First-principles data

Crystal  Symmetry  Case  experimental value  Theory  Remark  Result
NaAg2Cl3  I4/mmm  Se substituting for Cl (next to 5 Ag and 1 Na), 1 in 15  -  HSE06  -  theoretical largest energy gap near the Fermi level 2.358 eV; theoretical E_LUMO − E_HOMO 0.000 eV
Ca4Mg3H14  P31m, No. 157  -  -  PBEsol  -  theoretical largest energy gap near the Fermi level 2.842 eV; theoretical E_LUMO − E_HOMO 2.842 eV
Ca2HfPbO6  P21/c, No. 14  -  -  DD-RSH-CAM  -  theoretical largest energy gap near the Fermi level 5.129 eV; theoretical E_LUMO − E_HOMO 5.129 eV
CsH4AlO2F4  C2/c, No. 15  neutral F vacancy defect (Vac_F) (site 1 of 2), cell size N_atoms = 24  -  DD-r²SCANH  doubtful: a label or description may not fit the structure that was computed  theoretical largest energy gap near the Fermi level 7.186 eV; theoretical E_LUMO − E_HOMO 3.616 eV
SiO2  Cmc21, No. 36  H replacing O (H_O) (site 2 of 5), 1/16 substitution  undoped SiO2 (amorphous): band gap = 8.9 eV (approximate)  vdW-DF-C09  -  theoretical largest energy gap near the Fermi level 3.682 eV; theoretical E_LUMO − E_HOMO 0.938 eV
Li5NbO5  C2/c, No. 15  -  -  HSE06  -  theoretical largest energy gap near the Fermi level 5.542 eV; theoretical E_LUMO − E_HOMO 5.542 eV
CaInGaF6  P312, No. 149  Mg replacing In (Mg_In), Mg doping level: 25%  -  HSE06  -  theoretical largest energy gap near the Fermi level 2.384 eV; theoretical E_LUMO − E_HOMO 0.984 eV; M_tot per cell 1 Bohr magnetons
MgZnS2  Pna21  neutral Zn-on-Mg antisite, 32-atom cell  -  TASK  -  theoretical largest energy gap near the Fermi level 4.613 eV; theoretical E_LUMO − E_HOMO 4.613 eV
Pb3Sn3SSe5  P3m1, No. 156  -  -  HSE06  -  theoretical largest energy gap near the Fermi level 0.427 eV; theoretical E_LUMO − E_HOMO 0.427 eV
Y2CN2O2  P-3m1, No. 164  As replacing N (As_N), 1/18 substitution  -  HSE06  -  theoretical largest energy gap near the Fermi level 4.596 eV; theoretical E_LUMO − E_HOMO 4.596 eV
CdZn7S6Se2  Cm, No. 8  I replacing S (I_S) (site 1 of 6), 1/12 substitution  -  HSE06  doubtful: the cell, or its vacuum, may be too small for this result  theoretical largest energy gap near the Fermi level 2.153 eV
NaBiZr2O6  R3, No. 146  Pb replacing Bi (Pb_Bi), 1/4 substitution  -  DD-PBE0  -  theoretical largest energy gap near the Fermi level 2.784 eV; theoretical E_LUMO − E_HOMO 1.555 eV; M_tot per cell 1 Bohr magnetons; largest single-site spin moment (m_max) 0.203 Bohr magnetons
CdI2-type SiS2  P-3m1  Nb substituting for Si, 6.25% Nb  -  DD-r²SCANH  doubtful: the cells may differ in a second way, such as a distortion that only some of them made, so their differences needn't come from the stated change  theoretical largest energy gap near the Fermi level 1.294 eV; theoretical E_LUMO − E_HOMO 1.294 eV
CsIrS2  P63/mmc, No. 194  -  -  HSE06  -  theoretical largest energy gap near the Fermi level 2.287 eV; theoretical E_LUMO − E_HOMO 2.287 eV
In4TeSe2S  Pm, No. 6  -  -  DD-r²SCANH+SOC  -  theoretical largest energy gap near the Fermi level 1.251 eV; theoretical E_LUMO − E_HOMO 1.251 eV
HfTiS3Se  P-1, No. 2  -  -  r²SCAN+D3(BJ)  doubtful: a reported test of magnetic order or of stability may not show what is said of it  theoretical largest energy gap near the Fermi level 0.203 eV; theoretical E_LUMO − E_HOMO 0.203 eV
Mg5NiO6  C2/m  neutral O vacancy (site 2 of 2), 36-atom cell  -  PBEsol  doubtful: the moment doesn't fit the electron count, so bands are partly filled on this k-mesh  theoretical largest energy gap near the Fermi level 1.554 eV; theoretical E_LUMO − E_HOMO 0.000 eV
YScInN3  Pmmn, No. 59  Ge replacing In (Ge_In), 1/8 substitution  -  LDA  -  theoretical largest energy gap near the Fermi level 0.782 eV; theoretical E_LUMO − E_HOMO 0.000 eV
IrTe6I3  R-3c, No. 167  Fe replacing Ir (Fe_Ir), 1/4 substitution  -  PBE0  doubtful: the step to a band edge, which was taken from another method's bands, may not hold here  theoretical largest energy gap near the Fermi level 2.218 eV; theoretical E_LUMO − E_HOMO 2.218 eV
LuWO4Cl  P-1, No. 2  neutral Lu vacancy defect (Vac_Lu), cell size N_atoms = 42  -  mBEEF  -  theoretical largest energy gap near the Fermi level 2.054 eV; theoretical E_LUMO − E_HOMO 0.841 eV
Mg2Al2Se5  P-3m1, No. 164  In replacing Al (In_Al), 1/8 substitution  -  PBEsol+D3  -  theoretical largest energy gap near the Fermi level 1.012 eV; theoretical E_LUMO − E_HOMO 1.012 eV
Pb2SeTe  R3m  P substituting for Se, 1 in 7  undoped PbSe0.5Te0.5 (alloy, Fm-3m): band gap = 0.3 eV (300 K, optical gap)  PBEsol  -  theoretical largest energy gap near the Fermi level 0.241 eV; theoretical E_LUMO − E_HOMO 0.000 eV
MgNbRuAl  F-43m, No. 216  -  -  SOGGA11-X  -  theoretical largest energy gap near the Fermi level 2.235 eV; theoretical E_LUMO − E_HOMO 2.235 eV
K2Li2ZrTe4  C2  -  -  DD-RSH-CAM  -  theoretical largest energy gap near the Fermi level 2.962 eV; theoretical E_LUMO − E_HOMO 2.962 eV
CuBC4N4  P-43m, No. 215  Se replacing N (Se_N), Se doping level: 12.5%  -  HSE06  doubtful: the cells may differ in a second way, such as a distortion that only some of them made, so their differences needn't come from the stated change  theoretical largest energy gap near the Fermi level 1.802 eV; theoretical E_LUMO − E_HOMO 1.802 eV
RbBaHgBi  F-43m, No. 216  neutral Ba on the Rb site (Ba_Rb), cell size N_atoms = 32  -  AM05  -  theoretical largest energy gap near the Fermi level 0.672 eV; theoretical E_LUMO − E_HOMO 0.000 eV
Ca2MnWN4  Pmn21, No. 31  neutral Ca on the Mn site (Ca_Mn), cell size N_atoms = 32  -  r²SCAN50  -  theoretical largest energy gap near the Fermi level 5.684 eV; theoretical E_LUMO − E_HOMO 5.684 eV; M_tot per cell 5 Bohr magnetons; largest single-site spin moment (m_max) 4.333 Bohr magnetons
Zn6S2Se3Te  P-4m2, No. 115  neutral Te on the Se site (Te_Se) (site 1 of 2), cell size N_atoms = 24  -  MS-B86bl  -  theoretical largest energy gap near the Fermi level 1.378 eV; theoretical E_LUMO − E_HOMO 1.378 eV
CsCaI3  R-3c, No. 167  neutral I vacancy defect (Vac_I), cell size N_atoms = 30  -  HSE06  -  theoretical largest energy gap near the Fermi level 3.091 eV; theoretical E_LUMO − E_HOMO 0.662 eV; M_tot per cell 1 Bohr magnetons; largest single-site spin moment (m_max) 0.078 Bohr magnetons
K2AgCoH6  P-3m1  -  -  HSE12  -  theoretical largest energy gap near the Fermi level 3.770 eV; theoretical E_LUMO − E_HOMO 3.770 eV
beta-GaS  P63/mmc  Al substituting for Ga, 1 in 16  undoped GaS (beta, hexagonal layered, P63/mmc): band gap = 2.62 eV (single crystal, 10 K, optical transmission)  GW (G₀W₀@HSE06)  -  theoretical largest energy gap near the Fermi level 2.756 eV; theoretical E_LUMO − E_HOMO 2.756 eV
Sn6SiO8  I-4m2, No. 119  -  -  DD-r²SCANH  -  theoretical largest energy gap near the Fermi level 2.805 eV; theoretical E_LUMO − E_HOMO 2.805 eV